{"formula": "hexagonal NbGe2", "sg": "P6222", "case": "(0001) surface, 6.8 Å slab", "xc": "DFT (PBE)", "surface energy per unit area [J m-2]": 1.77}
{"formula": "HfTi2N3", "sg": "I4/mmm", "case": "(110) surface, 6.5 Å film", "xc": "DFT (PBE)", "surface energy per unit area [J m-2]": 1.29}
{"formula": "2H-CuGaO2", "sg": "P63/mmc", "case": "neutral Cu vacancy, 32-atom cell, from the pure elements", "xc": "PET-OMat-S (machine-learned potential)", "E_f [eV]": 0.79}
{"formula": "PdNiSi", "sg": "P3m1", "xc": "DFT (PBEsol)", "mean atomic volume [Å³/atom]": 12.6}
{"formula": "Al2AsSb", "sg": "P-4m2", "case": "Sn substituting for As, 1 in 8", "xc": "DFT (PBE)", "remark": "doubtful", "energy of substitution [eV]": 1.76}
{"formula": "TaNb2C3", "sg": "I4/mmm", "case": "(001) surface, 13.4 Å film", "xc": "DFT (PBE)", "surface energy per unit area [J m-2]": 1.44}
{"formula": "tetragonal ThSiO4", "sg": "I41/amd", "case": "(110) surface, 7.6 Å slab", "xc": "SevenNet-0 (machine-learned potential)", "surface energy per unit area [J m-2]": 1.10}
{"formula": "SnGeS2Se2", "case": "Ga_{Ge} in a sheet, dopant: Ga, 16.7%", "xc": "vdW-DF-cx", "remark": "doubtful", "vacuum work function [eV]": 6.27}
{"formula": "NiAl5", "sg": "P2/m", "case": "(001) surface, 6.6 Å film", "xc": "DFT (PBEsol)", "near-Fermi-level density of states (DOS, window half-width ≈ 0.2 eV) [states/eV per atom]": 0.496}
{"formula": "L10 AuCu", "case": "(110) surface, 12.0 Å slab", "xc": "DFT (PBEsol)", "average nearest-neighbor distance [Å]": 2.655, "geometric slab thickness excluding atomic radii [Å]": 10.01, "minimum nearest-neighbour distance [Å]": 2.633}
{"formula": "Mn3O4", "sg": "I41/amd", "case": "S substituting for O, 1 in 16", "xc": "r2SCAN meta-GGA", "remark": "not the ground state", "total magnetization of the cell [μB]": 52, "largest single-site spin moment (m_max) [μB]": 4.025}
{"formula": "trigonal WMoS4", "sg": "P-3m1", "case": "V_{Mo}^{×}, cell size N_atoms = 48", "xc": "PBE+D3(BJ)", "remark": "doubtful: the moment doesn't fit the electron count, so bands are partly filled on this k-mesh", "total magnetization of the cell [μB]": 1.768, "largest single-site spin moment (m_max) [μB]": 0.192}
{"formula": "Heusler MgNi2Sn", "case": "(110) surface, 6.6 Å slab", "xc": "DFT (PBE)", "surface energy per unit area [J m-2]": 1.05}
{"formula": "low cristobalite (SiO2)", "case": "(100) surface, 5.0 Å slab", "xc": "HSE06 hybrid DFT", "calculated Eg^dir [eV]": 7.649, "experiment": "bulk SiO2 (P42/mnm): optical gap 8.75 eV (single crystal, 290 K, optical absorption threshold)"}
{"formula": "trigonal ZrHfS2Se2", "sg": "P-3m1", "case": "H_{i}^{×}, cell size N_atoms = 24", "xc": "DFT (PBEsol)", "remark": "doubtful: the moment doesn't fit the electron count, so bands are partly filled on this k-mesh", "total magnetization of the cell [μB]": 0.519, "largest single-site spin moment (m_max) [μB]": 0.145}
{"formula": "trigonal Si3C2Sn", "sg": "P3m1", "case": "(11-20) surface, 3.5 Å slab", "xc": "r2SCAN meta-GGA", "vacuum work function [eV]": 4.47}